Simulation summary

| crystal | space group | system | method | remark | calculated band gap [eV] | lab value |
|---|---|---|---|---|---|---|
| TaNbZn4Tl2 | P4/mmm | - | OFR2 | - | 0.00 | - |
| Bi2O2S | Pnnm | under 3 GPa | RS-DDH | doubtful: the cell's symmetry or starting geometry may have kept it from a lower structure | 1.34 | - |
| Sr2Ni4Si3 | I-4m2 | on the lattice of Sr2Pt4Si3 | r²SCAN | - | 0.00 | - |
| Pb5S2SeTe2 | I4mm | (110) plane strained biaxially by +2.4% | r²SCAN | - | 0.87 | - |
| Pb2SeTe | Pmn21 | - | MGGAC | - | 0.93 | PbSe0.5Te0.5 (alloy, Fm-3m): band gap = 0.3 eV (300 K, optical gap) |
| Hf3Nb3Pt2 | Pmm2 | uniaxially strained by -4.5% along [010] | r²SCAN+SOC | - | 0.00 | - |
| Cr3Ru5 | Cmmm | at the lattice parameters of Cr3Ni5 | PBEsol | - | 0.00 | - |
| YCrO3 | Pnma | uniaxially strained by +1.6% along [100] | HSE06 | not the ground state | 4.01 | - |
| Pd6AuIn2 | C2/m | - | r²SCAN | - | 0.00 | - |
| Cr3Cu | Cmmm | - | LDA | - | 0.00 | - |
| Nb2O5 | P-1 | - | HSE06+D3 | - | 4.21 | Nb2O5 (phase not stated): band gap = 3.4 eV (n-type) |
| NaAc2FeS6 | Fm-3m | - | HISS | - | 0.00 | - |